Al2Ti (space group Cmmm, No. 65), (100) biaxial strain, ε = -2% / EAM (force field) (remark: without LO-TO splitting) / top zone-centre optical mode 419 cm^-1
HfPtSi (space group Imm2, No. 44) / GGA-PBEsol (remark: without LO-TO splitting) / top zone-centre optical mode 403 cm^-1
Li5Pt (space group P-62m) / HSE (remark: without LO-TO splitting) / top zone-centre optical mode 459 cm^-1
C2CsCu (space group P4/mmm, No. 123), at the lattice parameters of RbCuC2 / GGA-PBEsol (remark: without LO-TO splitting) / top zone-centre optical mode 1957 cm^-1; vs experimental value: unstrained C2CsCu (P42/mmc): highest zone-centre phonon 1945 cm⁻¹ (powder, Raman)
CmNi2 (space group Fd-3m, No. 227) / r²SCAN (remark: not the ground state; without LO-TO splitting) / top zone-centre optical mode 255 cm^-1
SnGeTiO6 (space group P312) / revPBE0 (remark: without LO-TO splitting) / top zone-centre optical mode 747 cm^-1
ordered PdIn0.5Ga0.5 (space group P4/mmm, No. 123) / HSE (remark: without LO-TO splitting) / top zone-centre optical mode 174 cm^-1
Se (space group C2/m, No. 12) / vdW-DF2 (remark: without LO-TO splitting) / top zone-centre optical mode 269 cm^-1; vs experimental value: Se (chain-structured selenium, P3121): highest zone-centre phonon 236 cm⁻¹ (powder, Raman spectroscopy)
GeInLa2 (space group Fm-3m, No. 225) / SevenNet-0 (machine-learned potential) (remark: without LO-TO splitting) / top zone-centre optical mode 67 cm^-1
HgZn2SeTe2 (space group Imm2), +1% uniaxial strain along [010] / HISS (remark: without LO-TO splitting) / top zone-centre optical mode 200 cm^-1
BrCdHO (space group P63mc, No. 186), (0001) biaxial strain, ε = +4.5% / r2SCAN+D3(BJ) (remark: without LO-TO splitting) / top zone-centre optical mode 3710 cm^-1
Ca2GaNiPt (space group Imm2, No. 44), at 3 GPa / r²SCAN (remark: without LO-TO splitting) / top zone-centre optical mode 244 cm^-1
Cu2InGaS4 (space group I-4), +3.6% shear strain between [001] and [110] / GGA-PBEsol (remark: without LO-TO splitting) / top zone-centre optical mode 341 cm^-1
half-Heusler GePtTi (space group F-43m, No. 216), uniaxially strained by +1% along [001] / HSE (remark: without LO-TO splitting) / top zone-centre optical mode 252 cm^-1
Al2La2O2SSe3 (space group Pmc21, No. 26) / HISS (remark: without LO-TO splitting) / top zone-centre optical mode 831 cm^-1
BP (space group P42/mnm, No. 136) / BLYP (remark: without LO-TO splitting) / top zone-centre optical mode 815 cm^-1; vs experimental value: BP (zinc blende, F-43m): highest zone-centre phonon 794 cm⁻¹ (300 K, Raman scattering)